Compound & Symmetry & Case & Theory & Result & expt. \\
\hline
tetragonal YSF & - & - & r²SCAN+rVV10 & atomic volume 16.1 A^3/atom & YSF (P63/mmc): volume = 19.75 Å³/atom (diffraction) \\
Mg₃B₅C & No. 189 & - & r²SCAN & total magnetic moment per atom 0.00 μB per atom & - \\
NbTiC₂ & No. 194 & - & GGA-PBEsol & formation energy from the elements -0.74 eV/atom & - \\
Ruddlesden-Popper TiSr₂O₄ & - & - & DD-r²SCANH with spin-orbit coupling & calculated energy band gap 4.31 eV & optical gap = 3.46 eV (from a Tauc plot for an indirect gap, at an unstated temperature, by diffuse reflectance, on a powder) \\
Ca₂K₂NF₃ & No. 166 & - & HSE & calculated energy band gap 2.50 eV & - \\
WSI₄ & No. 79 & - & r²SCAN+rVV10 & crystal density 5.49 g cm⁻³; energy relative to the most stable decomposition products 108 meV atom⁻¹; cohesion energy 3.06 eV/atom & - \\
pirquitasite (SnZnAg₂S₄) & No. 82 & - & r²SCAN with independent particles and r²SCAN's gap, where absorption reaches 1 per μm & photon energy at which the absorption coefficient reaches 1 μm⁻¹ 1.12 eV & - \\
MgCN₂ & No. 166 & - & r²SCAN+rVV10 & atomic volume 10.8 A^3/atom & - \\
HfO₂ & No. 31 & - & DFT-LDA & atomic volume 10.8 A^3/atom & HfO2 (P21/c): volume = 11.53 Å³/atom (diffraction) \\
Sn₂La₃Na₃Se₈ & No. 5 & - & HSE & calculated smallest direct band-gap energy Eg,dir 1.56 eV; crystal density 4.98 g cm⁻³; energy relative to the most stable decomposition products 21 meV atom⁻¹ & - \\
BaGa2O3S & Imm2 & - & r²SCAN, for one domain at 0 K & absolute c-axis piezoelectric strain coefficient d33 3.3 pC/N & - \\
W₃O₁₂B₂ & No. 1 & - & at 0 K, r²SCAN & maximum rij^S 60.04 pm/V; maximum clamped electro-optic figure of merit n³r 552.9 pm/V; highest ratio of constant-strain n³r to relative permittivity along the field 22.55 pm/V & - \\
Si₇As & No. 215 & - & r²SCAN & formation energy from the elements 0.07 eV/atom & - \\
Cu₂SrAs₂ & No. 139 & - & r²SCAN & hyperbolic bandwidth 0.48 eV; C* value in CIELAB colour space 9; CIE L* 74; a* (redness/greenness) -6; yellowness (b*) 6; smallest principal plasma frequency ħω_p 3.36 eV & - \\
LiCrTe2 & P-3m1 & - & r²SCAN+rVV10 & total magnetic moment per atom 0.00 μB per atom & - \\
Na2Li2MgP2 & R-3m & - & r²SCAN+rVV10 & crystal density 1.97 g cm⁻³; cohesion energy 2.69 eV/atom & - \\
BeCu₃P₂ & No. 115 & - & r²SCAN & atomic volume 13.0 A^3/atom & - \\
CaGa2GeO6 & P21/c & - & r²SCAN & electronic dielectric permittivity εel (r2SCAN meta-GGA) 3.53 & - \\
BaPt(CN)4 & P4/mmm & - & r²SCAN+rVV10 & energy relative to the most stable decomposition products 156 meV atom⁻¹ & - \\
BiHgNa & No. 216 & - & PBEsol, fully quasi-harmonic & direction-averaged CLTE (PBEsol, full QHA, T = 300 K) 26.5 10⁻⁶/K & - \\
TlHf₂C & No. 194 & - & r²SCAN & crystal density 13.41 g cm⁻³; energy relative to the most stable decomposition products -41 meV atom⁻¹; cohesion energy 6.33 eV/atom; density of states at the Fermi level 0.23 per eV per atom & density = 13.65 g/cm³ (M2AX (211 MAX phase), theoretical density from lattice parameters) \\
K3Pd6B2 & R-3m & - & r²SCAN, from the Fermi surface & average Drude plasma frequency 3.19 eV & - \\
ordered Zr₀.₈₇₅Ti₀.₁₂₅O₂ & No. 1 & - & r²SCAN & atomic volume 11.3 A^3/atom & - \\
KSrBiO3 & P-3 & temperature: 300 & Boltzmann equation in r²SCAN & average lattice thermal conductivity at room temperature (r2SCAN) 1.55 W m⁻¹ K⁻¹ & - \\